| crystal | symmetry | system | functional | average volume per atom [Å^3/atom] | lab value |
|---|---|---|---|---|---|
| Rb₂VI₃F | Immm, no. 71 | - | GGA-PBEsol | 32 | - |
| Cd₃Zn₂Se₄Te | Cm, no. 8 | at 2 GPa | PET-MAD-S 1.6 (machine-learned potential) | 26 | - |
| As₂Se₂IBr | Pm, no. 6 | - | r2SCAN+D3(BJ) | 29 | - |
| C15 NbCr2 | Fd-3m | +1.5% biaxial strain in the (001) plane | DFT-LDA | 13 | unstrained NbCr2 (Fd-3m): volume 14.13 Å³/atom (diffraction) |